Simulation summary

[PBE+U] SbCoNi2O6 (R3): lattice parameter along the a axis = 5.109 Å, lattice constant c = 13.66 Å
[PBE+U] Ni2V3SbO8 (C2): lattice parameter along the a axis = 10.46 Å, cell parameter along the b axis = 6.040 Å, lattice constant c = 6.354 Å, lattice angle β of the conventional cell = 123.4 deg
[DFT (PBE)] Ag-Cu-Ni-Sn compound Ag2Cu3NiSn2 (Pm): lattice parameter along the a axis = 5.025 Å, cell parameter along the b axis = 4.460 Å, lattice constant c = 5.696 Å, volumetric mass density = 9.145 g/cm3, mean NN distance = 2.658 Å, lattice angle β of the conventional cell = 92.27 deg
[DFT (PBEsol)] BiTe (R-3m), +0.75% biaxial strain in the (0001) plane: lattice parameter along the a axis = 4.816 Å, lattice constant c = 9.541 Å, volumetric mass density = 8.749 g/cm3, mean NN distance = 3.203 Å, shortest Te nearest-neighbour distance = 3.203 Å, maximum first-shell bond length around tellurium = 3.203 Å; vs expt.: unstrained BiTe (tsumoite, hexagonal, P-3m1): density 8.16 g/cm³
[DFT (PBE)] magnesium hafnium tantalum oxide (MgHfTa2O8) (C2): lattice parameter along the a axis = 6.804 Å, cell parameter along the b axis = 10.80 Å, lattice constant c = 4.942 Å, volumetric mass density = 8.516 g/cm3, mean NN distance = 1.952 Å, lattice angle β of the conventional cell = 131.9 deg
[PBE+D3(BJ)] TaSn2S3Se3 (P3m1), at 1.5 GPa: lattice parameter along the a axis = 3.605 Å, lattice constant c = 17.33 Å, volumetric mass density = 6.398 g/cm3, mean NN distance = 2.593 Å, shortest Ta nearest-neighbour distance = 2.618 Å, maximum first-shell bond length around tantalum = 2.621 Å
[PBE+U] magnesium chromium gallium oxide (Mg2CrGaO5) (P63/mmc): lattice parameter along the a axis = 3.263 Å, lattice constant c = 22.05 Å
[DFT (PBE)] ordered Ge1.5Si1.5N4 (R3), biaxially strained by +0.75% in the (0001) plane: lattice parameter along the a axis = 9.511 Å, lattice constant c = 5.777 Å, volumetric mass density = 4.559 g/cm3, mean NN distance = 1.781 Å, shortest Ge nearest-neighbour distance = 1.832 Å, maximum first-shell bond length around germanium = 1.880 Å
[DFT (PBEsol)] Ti-Nb-Co compound TiNbCo4 (F-43m): lattice parameter along the a axis = 6.595 Å, volumetric mass density = 8.718 g/cm3, mean NN distance = 2.458 Å
[DFT (PBE)] Ba-Zn compound BaZn2 (Imma), biaxially strained by -3% in the (001) plane: lattice parameter along the a axis = 4.421 Å, cell parameter along the b axis = 7.534 Å, lattice constant c = 10.16 Å, volumetric mass density = 5.263 g/cm3, mean NN distance = 2.872 Å, shortest Ba nearest-neighbour distance = 3.552 Å
[DFT (PBE)] Ta-Nb-Mo-Co compound Ta2NbMoCo8 (P3m1), biaxially strained by +0.8% in the (0001) plane: lattice parameter along the a axis = 4.787 Å, lattice constant c = 7.654 Å, volumetric mass density = 11.18 g/cm3, mean NN distance = 2.483 Å, shortest Nb nearest-neighbour distance = 2.773 Å, maximum first-shell bond length around niobium = 2.969 Å
[DFT (PBEsol)] SnSi4C5 (P3m1), +2% uniaxial strain along [0001]: lattice parameter along the a axis = 3.168 Å, lattice constant c = 13.33 Å, volumetric mass density = 4.172 g/cm3, mean NN distance = 1.924 Å, shortest C nearest-neighbour distance = 1.866 Å, maximum first-shell bond length around carbon = 2.061 Å
[DFT (PBEsol)] GeSiN2O (P21), under uniaxial strain of -2% in the [010] direction: lattice parameter along the a axis = 5.405 Å, cell parameter along the b axis = 4.901 Å, lattice constant c = 5.416 Å, volumetric mass density = 3.751 g/cm3, mean NN distance = 1.705 Å, shortest O nearest-neighbour distance = 1.644 Å
[DFT (PBEsol)] aluminum niobate (AlNbO4) (P-4m2), at 6 GPa: lattice parameter along the a axis = 3.349 Å, lattice constant c = 5.046 Å, volumetric mass density = 5.395 g/cm3, mean NN distance = 1.889 Å, average distance from the Al site to its 4 nearest neighbors = 1.890 Å
[DFT (PBE)] goethite (HFeO2), biaxially strained by -0.75% in the (001) plane (remark: not the ground state): lattice parameter along the a axis = 9.860 Å, cell parameter along the b axis = 2.985 Å, lattice constant c = 4.650 Å, volumetric mass density = 4.312 g/cm3, mean NN distance = 1.406 Å, shortest O nearest-neighbour distance = 1.006 Å; vs expt.: HFeO2 (Pnma): a = 9.913, b = 3.013, c = 4.58 Å (298 K, diffraction, on the paper's own axes); unstrained HFeO2 (goethite, Pnma): density 4.37 g/cm³ (from specific gravity)
[DFT (PBEsol)] NbMoO5 (Amm2), -0.5% uniaxial strain along [001]: lattice parameter along the a axis = 3.797 Å, cell parameter along the b axis = 3.838 Å, lattice constant c = 12.81 Å, volumetric mass density = 4.784 g/cm3, mean NN distance = 1.897 Å, shortest Mo nearest-neighbour distance = 1.899 Å
[DFT (r2SCAN)] brannerite-type zinc metavanadate, at 2 GPa: lattice parameter along the a axis = 9.209 Å, cell parameter along the b axis = 3.494 Å, lattice constant c = 6.502 Å, volumetric mass density = 4.537 g/cm3, mean NN distance = 1.745 Å, shortest O nearest-neighbour distance = 1.671 Å; vs expt.: ZnV2O6 (C2) at ambient pressure: density 4.38 g/cm³ (single crystal, X-ray density); ZnV2O6 (monoclinic ambient phase, C2/m): a = 9.265, b = 3.524, c = 6.589 Å (300 K, powder XRD, on the paper's own axes)
[DFT (PBE)] SnGeSiO6 (P2): lattice parameter along the a axis = 5.397 Å, cell parameter along the b axis = 6.036 Å, lattice constant c = 5.538 Å, volumetric mass density = 3.297 g/cm3, mean NN distance = 1.702 Å, lattice angle β of the conventional cell = 118.3 deg
[DFT (r2SCAN)] K2TaNbS6 (R3m), at 4 GPa: lattice parameter along the a axis = 6.767 Å, lattice constant c = 16.83 Å, volumetric mass density = 4.064 g/cm3, mean NN distance = 2.481 Å, average distance from the S site to its 2 nearest neighbors = 2.429 Å
[DFT (r2SCAN)] ordered Ba0.5Sr0.5ZrO3 (P4/mmm), biaxially strained by +3% in the (001) plane: lattice parameter along the a axis = 4.304 Å, lattice constant c = 8.244 Å, volumetric mass density = 5.475 g/cm3, mean NN distance = 2.276 Å, shortest O nearest-neighbour distance = 2.037 Å, maximum first-shell bond length around oxygen = 2.152 Å
[DFT (PBEsol)] zircon-type ZrSiO4, under uniaxial strain of -0.75% in the [001] direction: lattice parameter along the a axis = 6.634 Å, lattice constant c = 5.941 Å, volumetric mass density = 4.657 g/cm3, mean NN distance = 1.714 Å, shortest Zr nearest-neighbour distance = 2.132 Å, maximum first-shell bond length around zirconium = 2.254 Å; vs expt.: unstrained ZrSiO4 (zircon, I41/amd): a = 6.604, c = 6.006 Å (natural, annealed 1 h at 1100 C in borate flux, X-ray powder diffraction), density 4.669 g/cm³ (at STP)
[DFT (PBEsol)] Ag-Cu-Sn compound Ag3Cu3Sn2 (Pm): lattice parameter along the a axis = 7.564 Å, cell parameter along the b axis = 4.485 Å, lattice constant c = 7.653 Å, volumetric mass density = 9.670 g/cm3, mean NN distance = 2.741 Å, lattice angle β of the conventional cell = 96.17 deg
[PBE+U] strontium iron zinc fluoride (Sr2Fe2Zn5F18) (P-1): lattice parameter along the a axis = 6.917 Å, cell parameter along the b axis = 7.428 Å, lattice constant c = 7.686 Å
[DFT (PBEsol)] ordered Na0.5Li0.5VSe2 (P2/m), under uniaxial strain of +0.75% in the [001] direction: lattice parameter along the a axis = 6.455 Å, cell parameter along the b axis = 3.596 Å, lattice constant c = 6.655 Å, volumetric mass density = 4.814 g/cm3, mean NN distance = 2.608 Å, shortest V nearest-neighbour distance = 2.518 Å